Formula  Symmetry  Method  Volume per atom [Å3/atom]  experiment
Zr₃Ru  Cmcm  DFT-r2SCAN  21  -
Er2Rh12Ge7  P-6  DFT-r2SCAN  15  -
Ag₂BeSiTe₄  I4̄2m  HSEsol  27  -
Ti₃B₃N  Cmcm  DFT-r2SCAN  9  -
Ba₃Ge₂As₄  P2₁/c  r²SCAN+rVV10  30  -
Sr2CuGeSi2  Fmmm  DFT-r2SCAN  23  -
PtSbS  P2₁3  DFT-r2SCAN  20  -
Zr₆RhBi₂  P6̄2m  DFT-r2SCAN  23  -
Ag5SbS4  Cc  HSEsol  20  Ag5SbS4 (Cmc21): volume = 20.80 Å³/atom (diffraction)
EuEr₂S₄  Pnma  DFT-r2SCAN  24  -
Y₃InO₆  R3̄  HSEsol  14  -
TlYTe₂  R3̄m  r²SCAN+rVV10  34  -